Computed values

Formula; Space group; Case; experiment; Theory; Remark; Theoretical E_gap [eV]
silver copper sulfide; Cmcm, orthorhombic; -; AgCuS (room-temperature orthorhombic (beta), Cmc21): band gap = 0.9 eV (optical diffuse reflectance); DFT-PBEsol; doubtful: the gap is so narrow that the bands may be crossed or inverted; 0.10
Cd2Zn4S3Te3; Cm, monoclinic; biaxially strained by +3% in the (001) plane; -; DFT-r2SCAN; -; 1.07
Ge2Ga2Te5; P-3m1, trigonal; biaxially strained by +3% in the (0001) plane; -; DFT-r2SCAN; -; 0.00
AuNi3In4; P3m1, trigonal; same cell size and shape as AuPd3In4; -; DFT-PBE; -; 0.00
antimony trisulfide; -; free-standing 2D crystal; -; HSE06@PBE; -; 1.22
Ca4Sc2Mn2O11; P4/mmm, tetragonal; same cell size and shape as Ca4Al2Mn2O11; -; HSEsol; -; 2.11
Ba3Ti2SnO9; Cmm2, orthorhombic; +2.4% axial strain along [010] at fixed cross-section; -; DFT-r2SCAN; -; 2.80
LaLuCu2O4; C2/m, monoclinic; -; -; DFT-PBEsol; -; 2.37
ordered Sn0.25Ge0.75O2; C2, monoclinic; -; -; DFT-PBEsol; -; 2.75
1T-hafnium disulfide; -; -1% [1-100] uniaxial strain; unstrained HfS2 (P-3m1): band gap = 2.0 eV (indirect); HSE06@PBE; -; 1.71
Nb3Sb; Pm-3n, cubic; +2% axial strain along [110] at fixed cross-section; unstrained Nb3Sb (A15, Pm-3n): band gap = 0 eV (a metal, no gap); DFT-PBE; -; 0.00
CdInAlO4; Imma, orthorhombic; -; -; WC; -; 1.33
AgFeF4; Cmmm, orthorhombic; -; -; PBE+U; -; 1.56
ordered Mg0.375Zn0.625O; P3m1, trigonal; +1% [1-100] uniaxial strain; -; HSE06@PBE; -; 2.90
GeSb2Se2Te2; -; free-standing 2D crystal, under an in-plane biaxial strain of +3.6%; -; LDA (VWN); doubtful: the gap is so narrow that the bands may be crossed or inverted; 0.11
ordered Mo0.75W0.25S2; -; free-standing 2D crystal, under an in-plane biaxial strain of +3.2%; -; HSE06@PBE; -; 1.50